Calculated properties

Q: What does r2SCAN give for tetragonal SrMoCoP₂ (strontium molybdenum cobalt phosphide) (I4̄m2, #119)?
A: The largest spin moment within a sphere is 1.15 μB.

Task: estimate the r2SCAN result for tetragonal MnAl₅ intermetallic (I4/mcm, #140).
Answer: largest spin moment within a sphere 2.31 μB

Task: estimate the r2SCAN result for tetragonal Ti₅ZnIn₂ intermetallic (I4/mmm, #139).
Answer: largest spin moment within a sphere 0.64 μB

Q: What does r2SCAN+U give for bavsiite (BaVSi₂O₇)?
A: The largest spin moment within a sphere is 0.70 μB.

Q: What does r2SCAN+U give for hexagonal KV₃Si₂O₉ (P6₃/mmc, #194)?
A: The largest spin moment within a sphere is 1.47 μB and the best other order less best altermagnet is -2.9 meV per magnetic atom.

Task: estimate the r2SCAN+U result for CaLaCuGaO5 (Cm).
Answer: largest spin moment within a sphere 0.60 μB, mean spin splitting in the top 1 eV of filled states 0.008 eV, mean spin splitting in the bottom 1 eV of empty states 0.001 eV and best other order less best altermagnet 0.1 meV per magnetic atom

Q: What does r2SCAN give for tetragonal CsV₂OS₂ (P4/mmm, #123)?
A: The largest spin moment within a sphere is 1.61 μB and the best other order less best altermagnet is -2.2 meV per magnetic atom.

Task: estimate the r2SCAN+U+rVV10 result for monoclinic CoC₄O₄·4H₂O (C2/c, #15).
Answer: largest spin moment within a sphere 2.64 μB, mean spin splitting in the top 1 eV of filled states 0.058 eV, mean spin splitting in the bottom 1 eV of empty states 0.011 eV and best other order less best altermagnet -0.1 meV per magnetic atom

Q: What does r2SCAN+U give for Sr2NiTeO6 (P21/c)?
A: The largest spin moment within a sphere is 1.72 μB and the best other order less best altermagnet is -0.8 meV per magnetic atom.

When UPd2Ge2 (I4/mmm) is measured, the ordered moment is 1.97 μB (powder, for U, 4.2 K, neutron diffraction).
Q: What does r2SCAN give for tetragonal UPd₂Ge₂ (uranium palladium germanide) (I4/mmm, #139)?
A: The largest spin moment within a sphere is 2.56 μB.

Q: What does r2SCAN give for monoclinic Sc₃CoAl intermetallic (C2/m, #12)?
A: The largest spin moment within a sphere is 0.47 μB.

Q: What does r2SCAN+U give for triclinic ZnNiF₄ (zinc nickel fluoride) (P1̄, #2)?
A: The largest spin moment within a sphere is 1.73 μB.

Task: estimate the r2SCAN result for Hf2TiPtN (P4/mmm).
Answer: largest spin moment within a sphere 0.19 μB

Q: What does r2SCAN give for orthorhombic Mn₂Rh₃Ir₃ intermetallic (Pmmm, #47)?
A: The largest spin moment within a sphere is 3.56 μB.

Task: estimate the r2SCAN result for V12Pt3As (Pmmm).
Answer: largest spin moment within a sphere 0.45 μB

Q: What does r2SCAN+U give for VOF2 (P2)?
A: The largest spin moment within a sphere is 0.74 μB and the best other order less best altermagnet is -1.0 meV per magnetic atom.

Q: What does r2SCAN+U+rVV10 give for monoclinic K₂SrMnCl₆ (potassium strontium manganese chloride) (P2₁/c, #14)?
A: The largest spin moment within a sphere is 4.50 μB, the mean spin splitting in the top 1 eV of filled states is 0.022 eV, the mean spin splitting in the bottom 1 eV of empty states is 0.011 eV and the best other order less best altermagnet is -0.2 meV per magnetic atom.

Q: What does r2SCAN give for cubic Zn₃MnSe₄ (zinc manganese selenide) (P4̄3m, #215)?
A: The largest spin moment within a sphere is 4.13 μB.

Q: What does r2SCAN give for triclinic CaPdVO₅ (calcium palladium vanadium oxide) (P1̄, #2)?
A: The largest spin moment within a sphere is 0.64 μB.

Q: What does r2SCAN+U give for triclinic ZnCo₂SbO₆ (P1, #1)?
A: The largest spin moment within a sphere is 2.53 μB.

Task: estimate the r2SCAN+U result for monoclinic Cu₂NiF₉ (copper nickel fluoride) (C2, #5).
Answer: largest spin moment within a sphere 2.12 μB

Task: estimate the r2SCAN result for monoclinic Li₃Rh₂US₆ (lithium rhodium uranium sulfide) (C2/m, #12).
Answer: largest spin moment within a sphere 1.97 μB

Task: estimate the r2SCAN+U+rVV10 result for monoclinic NiH₂I₂ (C2/m, #12).
Answer: largest spin moment within a sphere 1.52 μB

Q: What does r2SCAN+U give for orthorhombic K₂NaPuO₅ (potassium sodium plutonium oxide) (Immm, #71)?
A: The largest spin moment within a sphere is 1.13 μB.

Q: What does r2SCAN give for tetragonal ScTiZn₂ intermetallic (P4/mmm, #123)?
A: The largest spin moment within a sphere is 0.75 μB.

Task: estimate the r2SCAN result for FeSi (C2/m).
Answer: largest spin moment within a sphere 1.65 μB

Q: What does r2SCAN+rVV10 give for monoclinic CsCrP₂Se₄S₃ (C2, #5)?
A: The largest spin moment within a sphere is 2.77 μB.

Q: What does r2SCAN give for monoclinic Ni₂RuRh intermetallic (Cm, #8)?
A: The largest spin moment within a sphere is 0.26 μB.

Q: What does r2SCAN give for MnNi4Al3 (R-3m)?
A: The largest spin moment within a sphere is 3.63 μB.

Q: What does r2SCAN give for hexagonal HfFe₆P₄ (hafnium iron phosphide) (P6̄m2, #187)?
A: The largest spin moment within a sphere is 2.08 μB.

Task: estimate the r2SCAN+rVV10 result for monoclinic chromium phosphorus tetrasulfide (C2/m, #12).
Answer: largest spin moment within a sphere 2.48 μB

Q: What does r2SCAN give for tetragonal MgVCo₂ intermetallic (P4/mmm, #123)?
A: The largest spin moment within a sphere is 1.23 μB.